Simulation summary

r²SCAN+rVV10 run on AgBiTe₂ (P2₁2₁2₁, orthorhombic) finished: density ρ = 7.65 g cm⁻³, energy relative to competing phases = 44 meV per atom, atomization energy per atom = 2.83 eV/atom; vs measured: AgBiTe2 (room-temperature phase, hexagonal): density 8.3 g/cm³ (298 K, not thermodynamically stable, X-ray)
r²SCAN run on NaMgAlF₆ (C2/m, monoclinic) finished: theoretical smallest direct gap = 8.19 eV
r²SCAN+rVV10 run on PdSBr₂ (P1̄, triclinic) finished: ΔH_f = -0.30 eV/atom
HSE06 run on Mn₂InAsTe (I4mm, tetragonal) finished: theoretical smallest direct gap = 1.33 eV
PBE run on PbO (Cmcm) finished: ΔH_f = -1.04 eV/atom; vs measured: PbO (α, red, tetragonal, P4/nmm): formation enthalpy -218.99 kJ/mol (298.15 K)
r²SCAN+U run on Fe₃CrO₆ (P1, triclinic) finished: magnetization M = 0.20 μ_B/atom
PBE run on NaSr₂IO₆ (P2₁/c, monoclinic) finished: theoretical smallest direct gap = 2.69 eV
r²SCAN run on Re₃PS₃ (R3̄, rhombohedral) finished: theoretical E_g = 1.17 eV
PBE run on HfGa₂ (I4₁/amd, tetragonal) finished: cell volume per atom = 17.6 A^3/atom; vs measured: volume 17.36 Å³/atom (diffraction)
r²SCAN run on TiMnGa (P6̄2m, hexagonal) finished: cell volume per atom = 15.3 A^3/atom
r²SCAN run on NaLa₂Cu₃P₃ (P6₃/mmc, hexagonal) finished: cell volume per atom = 19.4 A^3/atom
r²SCAN+U run on V7O8 (C2/m) finished: magnetization M = 0.00 μ_B/atom
r²SCAN run on Li₃Sn (R3̄m, rhombohedral) finished: cell volume per atom = 17.9 A^3/atom
r²SCAN run on Na₄Mo₅O₁₆ (I4/mmm, tetragonal) (remark: the magnetic order is undecided) finished: magnetization M = 0.03 μ_B/atom
r²SCAN+D4 run on MoO₂Cl₂·H₂O (Pmn2₁, orthorhombic) finished: magnetization M = 0.00 μ_B/atom
r²SCAN run on MnNi₅Cu₃Zn (Cm, monoclinic) finished: maximum local moment m_max = 3.62 Bohr magnetons, net magnetization = 0.56 T, magnitude of the spin polarisation P at the Fermi energy = 39 %, FM stabilisation energy against the most favourable competing order = 4.1 meV per magnetic atom
r²SCAN+U+rVV10 run on MnBrCl (Pmn2₁, orthorhombic) finished: theoretical smallest direct gap = 3.68 eV
HSE06 run on CuScW₂O₈ (C2/c, monoclinic) finished: cell volume per atom = 11.6 A^3/atom
r²SCAN+rVV10 run on RuPS (P2₁/c, monoclinic) finished: O₂ uptake by weight in the first reaction step = 16.2 %
HSE06 run on Lu₂Mo₃O₁₂ (P4̄, tetragonal) finished: theoretical smallest direct gap = 4.11 eV
r²SCAN run on KAgS (P6₃/mmc, hexagonal) finished: magnetization M = 0.00 μ_B/atom
HSE06 run on Sr2PtO3 (Immm) finished: ΔH_f = -2.11 eV/atom
PBE run on antiperovskite Fe3RhN (Pm-3m) finished: cell volume per atom = 11.3 A^3/atom
r²SCAN run on Cu₂IO₆ (P4₂/mnm, tetragonal) finished: cell volume per atom = 10.5 A^3/atom
r²SCAN+rVV10 run on CaP₄O₁₁ (P2₁/c, monoclinic) finished: theoretical smallest direct gap = 6.23 eV
r²SCAN run on BaBeTiO₄ (P3̄, trigonal) finished: magnetization M = 0.00 μ_B/atom
r²SCAN+rVV10 run on CaPd₂As₂ (I4/mmm, tetragonal) finished: ΔH_f = -0.80 eV/atom
r²SCAN run on LiRaSF (P4/nmm) finished: ΔH_f = -2.68 eV/atom
r²SCAN+U run on MnCrO₄ (I4̄, tetragonal) finished: ΔH_f = -1.79 eV/atom
r²SCAN run on Cr₂MnB₃ (Cmcm, orthorhombic) finished: cell volume per atom = 8.3 A^3/atom
HSEsol run on RbPbF₃ (I4/mcm, tetragonal) finished: theoretical smallest direct gap = 4.27 eV, density ρ = 5.65 g cm⁻³, energy relative to competing phases = 28 meV per atom
r²SCAN+rVV10 run on BaNiC₂ (Amm2, orthorhombic) finished: K_0 = 99 GPa